DFT results

According to LAK, KAg₃ZrSe₃S (R3m, #160) has a computed band-gap energy of 1.6 eV.
At the DFT (PBEsol) level, intermetallic IrRh₂In₃ (Cmmm, #65) shows a Debye temperature Θ_D from the average sound velocity of 302.9 K.
According to GAM, MgCd₅S₄Te₂ (P3m1, #156) has a computed occupied-unoccupied gap of 0.155 eV.
According to hybrid DFT (HSE06), a (100)-oriented surface of AlB₅N₆ (C2, #5) (7.9 Å film) has an E_surf of 2.3 J/m^2.
At the hybrid DFT (HSE06) level, Ti_Zr (14-fold site) in intermetallic Zr₃Pt₅ (P4/mmm, #123) (1 in 12) shows a ΔE_sub of 0.5 eV.
At the DFT (r2SCAN) level, V_Ag⁰ in intermetallic AgGaAl₅ (P4/mmm, #123) (28-atom cell) shows an average nearest-neighbor outward relaxation at the defect site of -0.084 Å and a largest host-atom relaxation distance of 0.091 Å.
According to DFT (r2SCAN), ordered LaRuSn₀.₂₅Ge₀.₂₅Si₀.₅ (I4mm, #107) has a S-wave velocity of the polycrystalline material of 2.229 km/s and a Debye temperature Θ_D from the average sound velocity of 261.2 K.
At the hybrid DFT (HSE06) level, HfGeO4 (I41/amd) shows a V/N of 11 Å^3/atom. When HfGeO4 (I41/a) is measured, the volume is 10.34 Å³/atom (diffraction).
According to DFT (PBEsol), a (100)-oriented surface of intermetallic HfPd₅Cu₂ (I4/mmm, #139) (4.0 Å film) has a vacuum work function of 4.9 eV.
At the hybrid DFT (HSE06) level, a (100)-oriented surface of intermetallic Rb₃AuSn₄ (Pmmn, #59) (7.1 Å film) shows a VBM depth below vacuum of 3.2 eV.
According to hybrid DFT (HSE06), a (001)-oriented film of intermetallic SrCuSn₂ (about 9 Å thick, with Ge for the outermost Sn) has a computed band-gap energy of 0.0 eV.
According to DFT (PBEsol), a (110)-oriented surface of intermetallic Ti₃Mo₂Co (P4/mmm, #123) (8.7 Å film) has a vacuum work function of 4.4 eV.
According to DFT (r2SCAN), CeCuOTe (P4/nmm, #129) has a V/N of 20 Å^3/atom.
According to DFT (r2SCAN), W_Mo in calcium molybdenum oxide CaMo₂O₄ (Imma, #74) (1 in 8) has a ΔE_sub of 0.9 eV.
According to DFT (r2SCAN), a (100)-oriented surface of TiCuGeSi (P4/nmm, #129) (7.2 Å film) has a vacuum work function of 4.5 eV.
At the MVS level, a free-standing 2D crystal of cobalt(III) chloride (R3̄, #148) (1 layer) shows an EA of 5.7 eV.
According to r2SCAN+rVV10+SOC, a (010)-oriented surface of ordered Sc₀.₇₅Ga₀.₂₅N (C2/m, #12) (6.2 Å film) has an EA of 2.3 eV.
According to DFT (r2SCAN), a (100)-oriented surface of gadolinium copper sulfide GdCuS₂ (P2₁/c, #14) (12.5 Å film) has a maximum site-projected spin moment of 6.998 μ_B.
According to hybrid DFT (HSE06), V_O⁰ (next to 2 Pd and 1 Sb) in Pd₃SbO₈ (R3̄m, #166) (24-atom cell) (remark: doubtful: the average over energy may be far from the value at the Fermi level itself, and can even change the other way) has a density of states within about 0.4 eV of the Fermi energy of 0.080 states/eV per atom.
According to hybrid DFT (HSE06), the (010) surface of Sc5BiTe4 (Immm) (5.8 Å film) has a computed band-gap energy of 0.0 eV.
According to r2SCAN+SOC, the (001) surface of HfNb2Sb (Cmcm) (5.3 Å film) (remark: doubtful: it includes the strain energy of another functional's geometry) has an E_surf of 1.9 J/m^2.
According to DFT (r2SCAN), Zr_Ti in alpha-TiPt (25% Zr) has a density of states within about 0.4 eV of the Fermi energy of 0.849 states/eV per atom.
At the SOGGA level, the (110) surface of CoPtNi2Al2 (P4mm) (6.0 Å film) shows a density of states within about 0.2 eV of the Fermi energy of 0.864 states/eV per atom, a spin polarisation near the Fermi level of -30.06 % and a maximum site-projected spin moment of 1.293 μ_B.
At the rev-vdW-DF2 level, Bi_Sb (11-fold site) in titanium ruthenium antimonide Ti₂Ru₃Sb₂ (R3m, #160) (1 in 14) (remark: doubtful: it includes the strain energy of another functional's geometry) shows a ΔE_sub of 1.0 eV.
At the TM level, the titanium manganese sulfide TiMn₂S₆ (C2/m, #12) shows a magnetization M of 0.7 μB per atom.
At the DFT-LDA level, a (010)-oriented surface of In₂B₂PAs₃ (Cm, #8) (3.7 Å film) (remark: doubtful: it includes the strain energy of another functional's geometry) shows an E_surf of 0.4 J/m^2.
At the HSEsol level, the (11-20) surface of LiTl2GaF6 (P-3m1) (8.8 Å film) shows an EA of 2.2 eV.
According to DFT (PBEsol), intermetallic SmCu₂Sn₂ (P4/nmm, #129) has a magnetization M of 1.2 μB per atom.
At the DFT (r2SCAN) level, intermetallic VZnCd₂Ga₃ (C2/m, #12) (remark: doubtful: the cell and its end members may not have kept one structure) shows a ΔE_mix vs. R3̄m VZn₃Ga₃ and R3̄m VCd₃Ga₃ of 13.45 meV/atom.
According to hybrid DFT (HSE06), a (100)-oriented surface of intermetallic Ir₅Co₄ (I4/mmm, #139) (7.8 Å film) (remark: not the ground state) has a computed band-gap energy of 0.0 eV.
According to DFT (r2SCAN), Ca2La3Sn3 (P63/mcm) (remark: doubtful: the average over energy may be far from the value at the Fermi level itself, and can even change the other way) has a density of states within about 0.4 eV of the Fermi energy of 0.465 states/eV per atom.
At the DFT (PBEsol) level, a (100)-oriented surface of intermetallic La₂Pd₂In (P4/mbm, #127) (7.8 Å film) shows a vacuum work function of 2.8 eV.